{"compound": "WTaGe2Si2", "space_group": "C2", "method": "PET-OMat-S (machine-learned potential)", "frequency of the lowest Γ-point optical mode (negative values denote imaginary frequencies) [cm-1]": 111.9}
{"compound": "HfZrTi2O8", "space_group": "Cm", "system": "-3% uniaxial strain along [010], other dimensions held", "method": "PBEsol", "frequency of the lowest Γ-point optical mode (negative values denote imaginary frequencies) [cm-1]": 94.32, "direction-averaged optical dielectric constant": 4.891, "n∞ (orientational average)": 2.212}
{"compound": "LiSb2", "space_group": "Cmcm", "method": "PBEsol", "frequency of the lowest Γ-point optical mode (negative values denote imaginary frequencies) [cm-1]": -25.16}
{"compound": "EuSiSb2", "space_group": "P3m1", "method": "MACE-MPA-0 (machine-learned potential)", "frequency of the lowest Γ-point optical mode (negative values denote imaginary frequencies) [cm-1]": 28.03}
{"compound": "4H-Ge", "space_group": "P63/mmc", "system": "shear strain of +5.4% between the [1-100] and [11-20] directions", "method": "PET-MAD-S 1.6 (machine-learned potential)", "frequency of the lowest Γ-point optical mode (negative values denote imaginary frequencies) [cm-1]": 48.08}
{"compound": "Sn3SeTe2", "space_group": "P-3m1", "system": "(0001) plane strained biaxially by -1.5%", "method": "PET-OMAD-S (machine-learned potential)", "frequency of the lowest Γ-point optical mode (negative values denote imaginary frequencies) [cm-1]": 28.40}
{"compound": "CoVSi", "space_group": "F-43m", "system": "uniaxial [001] strain of +2%", "method": "PBE", "frequency of the lowest Γ-point optical mode (negative values denote imaginary frequencies) [cm-1]": 279.5}
{"compound": "MgZnO2", "space_group": "R3m", "system": "+1.5% biaxial strain in the (0001) plane", "method": "PBE", "frequency of the lowest Γ-point optical mode (negative values denote imaginary frequencies) [cm-1]": 123.4, "direction-averaged optical dielectric constant": 3.884}
{"compound": "CdS", "space_group": "P63/mmc", "method": "rev-vdW-DF2", "frequency of the lowest Γ-point optical mode (negative values denote imaginary frequencies) [cm-1]": 58.90}
{"compound": "GaScN2", "space_group": "P3m1", "system": "on the lattice of GaAlN2", "method": "PBE", "frequency of the lowest Γ-point optical mode (negative values denote imaginary frequencies) [cm-1]": 116.8}
{"compound": "Sn8AgAu", "space_group": "C222", "method": "PET-OMat-S (machine-learned potential)", "frequency of the lowest Γ-point optical mode (negative values denote imaginary frequencies) [cm-1]": 21.44}
{"compound": "ordered Sn0.1Si0.4Ge0.5", "space_group": "R3m", "method": "MACE-MPA-0 (machine-learned potential)", "frequency of the lowest Γ-point optical mode (negative values denote imaginary frequencies) [cm-1]": 44.13}
{"compound": "VTaS5", "space_group": "Pmm2", "method": "PBE", "frequency of the lowest Γ-point optical mode (negative values denote imaginary frequencies) [cm-1]": -38.05}
{"compound": "CuAl", "space_group": "P63/mmc", "method": "PBEsol", "frequency of the lowest Γ-point optical mode (negative values denote imaginary frequencies) [cm-1]": 158.4}
{"compound": "Zn3Sb2O8", "space_group": "C2/c", "method": "MACE-MPA-0 (machine-learned potential)", "frequency of the lowest Γ-point optical mode (negative values denote imaginary frequencies) [cm-1]": 34.25}
{"compound": "Ag", "space_group": "P6/mmm", "method": "CHGNet 0.3.0 (machine-learned potential)", "frequency of the lowest Γ-point optical mode (negative values denote imaginary frequencies) [cm-1]": -32.38}
{"compound": "ordered SrHf0.5Zr0.5O3", "space_group": "Pmm2", "method": "MACE-MPA-0 (machine-learned potential)", "frequency of the lowest Γ-point optical mode (negative values denote imaginary frequencies) [cm-1]": 44.64}
{"compound": "In2BaP2", "space_group": "P63/mmc", "method": "PBEsol", "frequency of the lowest Γ-point optical mode (negative values denote imaginary frequencies) [cm-1]": 32.52}
{"compound": "ordered PbS0.5Se0.5", "system": "freestanding sheet", "method": "PET-OMat-S (machine-learned potential)", "frequency of the lowest Γ-point optical mode (negative values denote imaginary frequencies) [cm-1]": 32.08}
{"compound": "B3 AlP", "system": "(110) plane strained biaxially by -0.8%", "method": "PBE", "frequency of the lowest Γ-point optical mode (negative values denote imaginary frequencies) [cm-1]": 430.7, "direction-averaged optical dielectric constant": 8.131, "n∞ (orientational average)": 2.852, "measured": "unstrained AlP (F-43m): electronic permittivity 7.54, refractive index 2.97 (at the band-gap energy)"}
{"compound": "nickeline (NiAs)", "space_group": "P63/mmc", "system": "(0001) plane strained biaxially by -0.8%", "method": "SevenNet-0 (machine-learned potential)", "frequency of the lowest Γ-point optical mode (negative values denote imaginary frequencies) [cm-1]": 92.13}
{"compound": "ordered Ta0.5Nb0.5P", "space_group": "P3m1", "method": "PET-MAD-S 1.6 (machine-learned potential)", "frequency of the lowest Γ-point optical mode (negative values denote imaginary frequencies) [cm-1]": -70.00}
{"compound": "NiCoSi4", "space_group": "P4/mmm", "system": "uniaxial [001] strain of +2%", "method": "GFN1-xTB (tight binding)", "frequency of the lowest Γ-point optical mode (negative values denote imaginary frequencies) [cm-1]": 23.73}
{"compound": "GeInSbS4", "space_group": "I-4m2", "method": "PET-MAD-S 1.6 (machine-learned potential)", "frequency of the lowest Γ-point optical mode (negative values denote imaginary frequencies) [cm-1]": -210.0}